First-principles data

PBE0 run on half-Heusler ZrCoSb finished: isotropic shear modulus = 91.7 GPa, isotropic Young's modulus = 230 GPa, isotropic Poisson's ratio = 0.252, elastic constant C11 = 310 GPa, elastic constant C12 = 77.0 GPa, elastic constant C13 = 77.0 GPa [lab value: Young's modulus 207 GPa (half-Heusler, polycrystal, PEM)]
SCAN run on orthorhombic lead bismuth sulfide (Pb₃Bi₂S₆) [No. 63] finished: volume = 26.1 Å³ per atom [lab value: volume 25.89 Å³/atom (diffraction)]
r²SCAN+rVV10 run on delta-MoN [No. 186] finished: elastic constant C33 = 768 GPa, elastic constant C44 = 263 GPa, elastic constant C66 = 154 GPa
HSEsol run on trigonal Na₂SO₃ [No. 147] finished: calculated band gap = 6.42 eV
rev-vdW-DF2 run on B1 RbCl (remark: without LO-TO splitting) finished: highest zone-center phonon frequency = 121 cm⁻¹ [lab value: RbCl (Fm-3m): highest zone-centre phonon 118 cm⁻¹ (film, far-infrared transmission)]
r²SCAN, at 300 K with vibrations run on wurtzite CuH finished: volume = 8.2 Å³ per atom [lab value: volume 8.36 Å³/atom (diffraction)]
r²SCAN+rVV10 run on tetragonal ZrSiS [No. 129] finished: longitudinal speed of sound = 7.36 km/s, transverse speed of sound = 4.44 km/s, Debye temperature = 567 K
G₀W₀@PBE run on RbSb [P212121], on the r2SCAN+rVV10 structure finished: calculated band gap = 1.24 eV [lab value: band gap 0.88 eV]
vdW-DF3-opt2 run on C15 LuRh2 [Fd-3m] finished: lattice constant a = 7.413 Å [lab value: a = 7.416 Å (diffraction)]
rev-vdW-DF2 run on half-Heusler TiPtSn [F-43m] finished: formation energy = -0.82 eV per atom
PET-MAD (a learned potential that was trained on r²SCAN), at its own relaxed structure and not DFT's run on monoclinic gallium bromide (GaBr₃) [No. 14] finished: volume = 34.5 Å³ per atom [lab value: volume 32.76 Å³/atom (diffraction)]
optB86b-vdW run on potassium red bronze (KMo₃O₉) finished: net magnetic moment = 0.00 μB per atom
GGA-PBEsol run on hexagonal gadolinium silver germanide (GdAgGe) [No. 189] (remark: in its own antiferromagnetic order) finished: net magnetic moment = 0.00 μB per atom
GGA-PBE run on inverse spinel Fe₂TiO₄ [No. 74] finished: volume = 10.8 Å³ per atom [lab value: Fe2TiO4 (Fd-3m): volume 11.14 Å³/atom (diffraction)]
r²SCAN+rVV10 run on Mn3O4 [I41/amd] finished: volume = 11.0 Å³ per atom [lab value: volume 11.22 Å³/atom (diffraction)]
BEEF-vdW run on monoclinic LuCd₄O(BO₃)₃ [No. 8] finished: volume = 12.3 Å³ per atom [lab value: volume 11.77 Å³/atom (293 K, diffraction)]
B3LYP run on orthorhombic Rb₃Ti₃O(PO₄)₃(P₂O₇) [No. 29] finished: lattice constant a = 18.557 Å, lattice constant b = 6.347 Å, lattice constant c = 14.970 Å [lab value: a = 18.297, b = 6.304, c = 14.794 Å (orthorhombic, single crystal, 296.15 K, single-crystal XRD, on the paper's own axes)]
MACE-MPA-0 (a learned potential that was trained on PBE), at its own relaxed structure and not DFT's run on cubic Mn-Ir-Sn compound MnIrSn [No. 216] finished: volume = 19.5 Å³ per atom [lab value: volume 19.69 Å³/atom (diffraction)]
HSE run on monoclinic Li₃NiCoMnO₆ [No. 5] finished: volume = 8.3 Å³ per atom
optB88-vdW run on monoclinic Sb₂O₅ [No. 15] finished: formation energy = -1.37 eV per atom [lab value: formation enthalpy -971.9 kJ/mol (298 K, Barin thermochemical tables)]
r²SCAN+rVV10 run on zinc-blende AlN finished: lattice constant a = 4.365 Å [lab value: a = 4.38 Å (zincblende, metastable polytype)]
rVV10 run on Ti2AlC MAX phase [P63/mmc] finished: lattice constant a = 3.075 Å, lattice constant c = 13.725 Å [lab value: a = 3.04, c = 13.6 Å (powder, XRD)]
r²SCAN0 run on γ-CuI [F-43m] finished: elastic constant C33 = 51.1 GPa, elastic constant C44 = 21.1 GPa, elastic constant C66 = 21.1 GPa [lab value: C44 18.2 GPa (sphalerite)]
HSE06+D3 run on tetragonal Lu-Ag compound LuAg₂ [No. 139] finished: formation energy = -0.33 eV per atom
revTPSS run on orthorhombic GeS₂ [No. 43] (remark: it relaxed far from the starting structure) finished: formation energy = -0.37 eV per atom [lab value: GeS2 (phase not stated): formation enthalpy -125.4 kJ/mol (298 K)]
r²SCAN+D3 run on CaGeO₃ perovskite [No. 62] finished: calculated band gap = 2.99 eV
HSE06+D3 run on cubic BaTiO3 [Pm-3m] finished: calculated least direct gap = 3.36 eV [lab value: band gap 3.41 eV (thermal gap from high-temperature equilibrium conductivity (above 600 C), conductivity minimum vs PO2)]
PET-OMat (a learned potential that was trained on PBE), at its own relaxed structure and not DFT's run on Pd2MnSn [Fm-3m] finished: formation energy = -0.41 eV per atom
PBE+U run on wakefieldite-(Nd) (NdVO₄) (remark: the highest polar mode's) finished: TO phonon at Γ = 778 cm⁻¹
HSE run on trigonal thallium silver selenide (TlAgSe₂) [No. 162] finished: lattice constant a = 10.329 Å, lattice constant c = 7.324 Å [lab value: a = 9.7, c = 8.25 Å (298 K)]
HSE run on CdCl2-type FeCl₂, geometry from r2SCAN+U with rVV10 dispersion (remark: on the structure from r²SCAN+U+rVV10) finished: electronic permittivity = 3.34
r²SCAN+rVV10 run on full-Heusler Co₂TiSn finished: cohesive energy = 4.99 eV per atom